RPA@r2SCAN run on TiNbZn2 [P4/mmm] finished: E_form = -0.15 eV atom⁻¹
PET-MAD-S 1.6+D3(BJ) (machine-learned potential) run on BaSbBiO₆ [P312, no. 149] finished: volume = 16.5 Å^3/atom
r2SCAN run on In₂GaAlP₄ [P4̄m2, no. 115] finished: c33 = 116.3 GPa, c44 = 55.64 GPa, Poisson's ratio (Voigt–Reuss–Hill average) = 0.268, calculated Vickers hardness (empirical relation) = 6.477 GPa, longitudinal sound velocity vl (polycrystalline) = 5.758 km s⁻¹, vt (polycrystal) = 3.241 km s⁻¹
PBEsol run on Ta₆O [C2/m, no. 12], 15 GPa (remark: without LO-TO splitting) finished: maximum zone-center phonon frequency (no LO-TO splitting) = 710 cm⁻¹
HSE06 run on BaPdSnSi2 [I4mm] finished: density of states N(E) averaged over approximately EF ± 0.2 eV = 0.309 states/eV per atom, shear modulus (VRH average) = 40.84 GPa, VRH-averaged elastic modulus E = 103.7 GPa, c11 = 126.6 GPa, c12 = 51.33 GPa, c13 = 50.46 GPa
PBEsol run on Ta₃MoZn₂C₂ [P3m1, no. 156] finished: compression modulus = 196 GPa
sX-LDA run on magnesium selenate [Cmcm, no. 63] finished: calculated minimum direct energy gap = 5.363 eV
HSE03 run on NiAs-type SnCu [P63/mmc], -2.4% biaxial strain in the (10-10) plane finished: volume = 18.6 Å^3/atom; vs experimental value: unstrained SnCu (P63/mmc): volume 19.33 Å³/atom (diffraction)
PBEsol run on M-YTaO4 [C2/c], +1% uniaxial strain along [100] finished: E_strained − E_unstrained = 0.745 meV/atom, axial stress under uniaxial loading (tensile positive) = 1.941 GPa
PBEsol run on TaMoSi [Ima2] finished: compression modulus = 240 GPa
PBEsol run on V₂MoRu [Fm3̄m, no. 225] finished: volume = 13.5 Å^3/atom
HSE06 run on Al2WO6 [P-31m], at 5 GPa finished: calculated electronic band gap = 3.85 eV